DFT results

According to HSE06, GaCrV5Ta (Pmm2) has a volume of 14 Å³/atom. According to r2SCAN, HfTiV3Mo2 (C2/m) has a volume of 15 Å³/atom. According to PET-OMAD-S (machine-learned potential), InBSb2 (P3m1) has a volume of 25 Å³/atom. At the MACE-MPA-0 (machine-learned potential) level, Pd5Sc4Y (P4/mmm) shows a volume of 19 Å³/atom. According to r2SCAN, AuSr2O2Cl (R-3m) has a volume of 22 Å³/atom. According to PET-OMat-S (machine-learned potential), IrHfGe (P63mc) has a volume of 17 Å³/atom. According to PBEsol, InCuAu3 (P21/c) has a volume of 17 Å³/atom. According to PBEsol, Pb3Sn5S2Se2Te4 (I4mm) has a volume of 29 Å³/atom. At the r2SCAN level, CrV11 (Cmmm) shows a volume of 13 Å³/atom. According to PBEsol, CuNi2RuFe2 (C2) has a volume of 11 Å³/atom. At the MS0 level, A15 GaNb3 shows a volume of 17 Å³/atom. Measurements on it find a volume of 17.21 Å³/atom (diffraction). At the PBEsol level, Lu4Te2SeS (P2/m) shows a volume of 23 Å³/atom. At the r2SCAN level, HfPtSi (Pnma) shows a volume of 16 Å³/atom. When HfPtSi (Pnma) is measured, the volume is 15.91 Å³/atom (diffraction). At the MACE-MPA-0 (machine-learned potential) level, CdZnZr4Mg4 (Cmmm) shows a volume of 21 Å³/atom. According to HSE06, SnMgGe2O6 (C2/c) has a volume of 15 Å³/atom. At the PBEsol level, OsCrKO6 (P312) (remark: not the ground state; doubtful) shows a volume of 15 Å³/atom.